DFT results

HSE predicts that BaSrGe4As4 (P2/m, No. 10) (remark: doubtful: the k-mesh, or the interpolation on it, may be too coarse) has a calculated bandgap energy of 0.17 eV.
LAK predicts that Ba3OS2 (P-3m1, No. 164) has a formation energy of -2.50 eV/atom.
PET-OMat-S (machine-learned potential) gives VReP2 (P-3m1) a bulk modulus of 173 GPa.
r2SCAN+D3(BJ) gives hexagonal GaTe (P63/mmc, No. 194) a calculated bandgap energy of 0.56 eV. As measured, GaTe (P63/mmc) has a smallest direct gap of 1.45 eV (film, optical transmission).
PET-OMat-S (machine-learned potential) predicts that Al2NP (Pmc21, No. 26) (-2% biaxial strain in the (010) plane) has a strain energy of 8.071 meV per atom and an average in-plane normal stress (+ tensile, − compressive) of -4.330 GPa.
r2SCAN+SOC predicts that L10 CoPt (P4/mmm) has a net magnetization of 1.21 μB per atom. As measured, it has a net moment of 1.2 μB/atom.
r2SCAN+D3(BJ) gives TlGaSSe (P63mc) (+2.4% biaxial strain in the (0001) plane) a lowest zone-centre optic mode frequency (negative when imaginary) of 17.68 cm^-1.
HSE gives BaLuO6Br (P312) a calculated direct gap E_g,dir of 2.937 eV.
r²SCAN predicts that Pd2In3 (P-3m1, No. 164) (-1.6% biaxial strain in the (0001) plane) (remark: doubtful: the k-mesh, or the interpolation on it, may be too coarse; without LO-TO splitting) has a top zone-centre optical mode of 184 cm^-1.
TM predicts that PdRh2Pt (I-4m2, No. 119) has an atomic volume of 14.3 Å3/atom.
r²SCAN predicts that Cd6HfO8 (Fm-3m, No. 225) has an effective mass of electrons of 0.20 mₑ.
r²SCAN gives Cs2O8IBr (I-4m2, No. 119) (remark: without LO-TO splitting) a top zone-centre optical mode of 891 cm^-1.
EAM (force field) gives WNi2 (P6/mmm, No. 191) an atomic volume of 13.0 Å3/atom.
DFT-LDA predicts that 1T-VTe2 (P-3m1, No. 164) has a net magnetization of 0.22 μB per atom.
TM predicts that cubic antiperovskite Mg3NSb has an atomic volume of 16.2 Å3/atom.
r2SCAN-L gives Sc2ZnAl3 (R-3m) (+1.5% biaxial strain in the (0001) plane, other dimensions held) an electronic density of states near the Fermi level (within about 0.2 eV) of 0.713 states/eV per atom, a strain energy of 4.942 meV per atom and an average in-plane normal stress (+ tensile, − compressive) of 3.348 GPa.